Formula & Symmetry & Case & Method & Result & observed \\
\hline
NiCuIn$_{2}$Bi$_{4}$ & P3m1 & - & PET-OMat-S (machine-learned potential) & elastic constant C44 16.64 GPa; Poisson's ratio (Hill average) 0.375; longitudinal speed of sound in a polycrystal 2.754 km/s; transverse speed of sound in a polycrystal 1.231 km/s; elastic Debye temperature 138.6 K & - \\
A15 V$_{3}$Ge & Pm$\bar{3}$n & +1% strain applied along the [110] axis & PBEsol & volume 13 Å³ per atom & unstrained V3Ge (Pm-3n): volume = 13.61 Å³/atom (diffraction) \\
Y$_{2}$AuCu & Fm$\bar{3}$m & - & PET-MAD-S 1.6 (machine-learned potential) & bulk modulus 79 GPa & - \\
IrCo$_{3}$ & C2/m & - & r²SCAN & density 12.73 g/cm³; mean distance to the nearest neighbour 2.524 Å; lattice constant a 8.477 Å; lattice constant b 2.627 Å; lattice constant c 4.403 Å; β of the conventional cell 100.9 ° & - \\
NdMgPO & R$\bar{3}$m & - & PBEsol & largest spin moment on one atom 2.845 μB & - \\
C$_{9}$H$_{7}$N$_{3}$OTe & P$\bar{1}$ & - & r2SCAN+D3(BJ) & volume 11 Å³ per atom & - \\
C49 TiSi$_{2}$ & - & - & HSE06 & volume 14 Å³ per atom & TiSi2 (Fddd): volume = 14.14 Å³/atom (diffraction) \\
AgCdPS$_{4}$ & I$\bar{4}$ & - & G0W0+BSE & binding energy of the lowest direct exciton 0.374 eV; energy of the lowest bright exciton 3.697 eV; refractive index at 589 nm with excitons 2.424 & - \\
PbScAuSe$_{3}$ & P2$_{1}$/m & - & r²SCAN & density 7.853 g/cm³; mean distance to the nearest neighbour 2.720 Å; lattice constant a 7.840 Å; lattice constant b 3.995 Å; lattice constant c 9.705 Å; β of the conventional cell 107.4 ° & - \\
La2FeRhO6 & R-3 & - & PBEsol+DMFT & largest lasting moment of a d shell in the paramagnet 4.621 μB; largest instantaneous moment of a d shell 4.661 μB & - \\
C$_{7}$H$_{4}$F$_{2}$Se & P2$_{1}$/m & under an applied pressure of 0.5 GPa & rVV10 & electron effective mass 1.28 electron masses & - \\
C$_{11}$H$_{20}$N$_{2}$O$_{3}$ & P1 & - & r2SCAN+D3(BJ) & volume 8 Å³ per atom & volume = 8.64 Å³/atom (298 K, diffraction) \\
ordered Ta$_{0.6}$Nb$_{0.4}$C & Immm & under biaxial strain of +0.75% in the (010) plane & r²SCAN & calculated band gap 0.0 eV & - \\
B-Ta$_{2}$O$_{5}$ & - & under biaxial strain of +1.5% in the (001) plane & MACE-MPA-0+D3(BJ) (machine-learned potential) & volume 12 Å³ per atom & unstrained Ta2O5 (Pmmm): volume = 12.73 Å³/atom (diffraction) \\
AgNaIn$_{2}$Te$_{4}$ & I$\bar{4}$2m & - & PET-OMat-S+D3(BJ) (machine-learned potential) & bulk modulus 32 GPa & - \\
ReTe2Cl12 & P-1 & +2.4% uniaxial strain along [001], other dimensions held & HSE06 & largest spin moment on one atom 2.554 μB & - \\